DFT results

AlBa2SbS5 in Pnma, #62 by GLLB-SC → calculated Eg (GLLB-SC) 4.16 eV [lab value: band gap = 2.57 eV (powder, 295 K, diffuse reflectance)]
Mg2Si2AsP3 in C2, #5 by GLLB-SC → calculated Eg (GLLB-SC) 2.39 eV